{"compound": "YGa2AlN4", "space_group": "Pm", "system": "+0.8% biaxial strain in the (001) plane", "method": "PBEsol", "computed E_g [eV]": 1.28}
{"compound": "ordered Cd0.5Zn0.5O", "space_group": "P3m1", "system": "-2% strain applied along the [0001] axis", "method": "SevenNet-l3i5 (machine-learned potential)", "strain energy E_s [meV/atom]": 1.876, "σ (uniaxial, tension positive) [GPa]": -1.962}
{"compound": "FeCoNi2", "space_group": "Cm", "system": "+1% biaxial strain in the (001) plane", "method": "MEAM (force field)", "strain energy E_s [meV/atom]": 1.971, "mean in-plane normal stress in the tension-positive convention [GPa]": 2.765}
{"compound": "SrAl2HfO6", "space_group": "I-42m", "method": "PBEsol", "electron effective mass [mₑ]": 1.17}
{"compound": "4H-silver", "system": "input structure in space group P63/mmc", "method": "LDA", "remark": "doubtful: it includes the strain energy of another functional's geometry", "structural energy difference ΔE relative to the fcc phase [meV/atom]": 3.36}
{"compound": "NaLi2F3", "space_group": "P-3m1", "method": "PW91", "remark": "doubtful: it includes the strain energy of another functional's geometry", "energy relative to the P2/m ordering [meV/atom]": -19.13}
{"compound": "ScInN2", "space_group": "P3m1", "system": "+2.4% biaxial strain in the (0001) plane", "method": "PBE", "computed lowest direct bandgap [eV]": 1.300}
{"compound": "Sr2ScNbO6", "space_group": "Pmm2", "method": "MACE-MPA-0+D3(BJ) (machine-learned potential)", "remark": "without LO-TO splitting", "highest phonon wavenumber at q = 0 (without LO–TO splitting) [1/cm]": 779}
{"compound": "ordered Hf0.25Zr0.25Ti0.5O2", "space_group": "Cmm2", "method": "WC", "remark": "doubtful: it includes the strain energy of another functional's geometry", "formation enthalpy [eV atom⁻¹]": -3.30}
{"compound": "Na2H6SnO6", "system": "isolated sheet", "method": "PBEsol", "lattice constant a [Å]": 5.895, "distance between the outermost atomic planes [Å]": 3.729}
{"compound": "potassium hexafluorocobaltate(III)", "space_group": "Fm-3m", "method": "PBEsol", "magnetic moment per atom [μ_B/atom]": 0.40}
{"compound": "Fe3Pd5", "space_group": "Pmm2", "method": "PBE+D2", "magnetic moment per atom [μ_B/atom]": 1.32}
{"compound": "ceria (CeO2)", "space_group": "Fm-3m", "system": "-1% uniaxial strain along [110]", "method": "PBE", "strain energy E_s [meV/atom]": 0.723, "σ (uniaxial, tension positive) [GPa]": -1.615}
{"compound": "ordered Mg0.75Zn0.25Se", "space_group": "P-43m", "method": "PBE", "formation enthalpy [eV atom⁻¹]": -1.11}
{"compound": "WPt2S6", "system": "isolated sheet", "method": "PBEsol", "lattice constant a [Å]": 5.790, "mean nearest-neighbour distance [Å]": 2.383, "distance between the outermost atomic planes [Å]": 2.951}
{"compound": "KSb2", "space_group": "C2/m", "method": "LDA", "atomic volume [Å³/atom]": 35.5}
{"compound": "ordered InGa0.5Al0.5Se3", "space_group": "R3", "system": "+2% strain applied along the [0001] axis", "method": "PBE", "computed E_g [eV]": 0.00}
{"compound": "CdSnS2", "space_group": "P4mm", "method": "MACE-MPA-0 (machine-learned potential)", "remark": "doubtful: it includes the strain energy of another functional's geometry", "formation enthalpy [eV atom⁻¹]": -0.27}
{"compound": "nickel disilicide", "space_group": "I4/mcm", "observed": "NiSi2 (Fm-3m): volume = 13.17 Å³/atom (diffraction)", "method": "GFN1-xTB (tight binding)", "atomic volume [Å³/atom]": 14.6}
{"compound": "Mg3Sb", "space_group": "Pm-3m", "method": "rSCAN", "formation enthalpy [eV atom⁻¹]": -0.19}
{"compound": "KMoS2", "space_group": "P-1", "system": "+2% uniaxial strain along [100], other dimensions held", "method": "SevenNet-l3i5 (machine-learned potential)", "remark": "doubtful", "strain energy E_s [meV/atom]": 2.868, "σ (uniaxial, tension positive) [GPa]": 2.250}
{"compound": "GaBNP", "space_group": "P3m1", "system": "at a pressure of 6 GPa", "method": "r2SCAN+rVV10", "near-Fermi-level density of states (DOS, window half-width ≈ 0.2 eV) [states/eV per atom]": 0.140}
{"compound": "SnReS4", "space_group": "P-6m2", "method": "rVV10", "volumetric mass density [g/cm³]": 5.759, "mean nearest-neighbour distance [Å]": 2.533, "lattice constant a [Å]": 3.477, "lattice parameter c [Å]": 11.93, "mean bond length between the Re site and its 6 nearest neighbours [Å]": 2.461}
{"compound": "titanium nitride", "system": "+1.6% strain applied along the [001] axis", "observed": "unstrained TiN (Fm-3m): volume = 9.51 Å³/atom (diffraction)", "method": "PBE", "atomic volume [Å³/atom]": 9.7}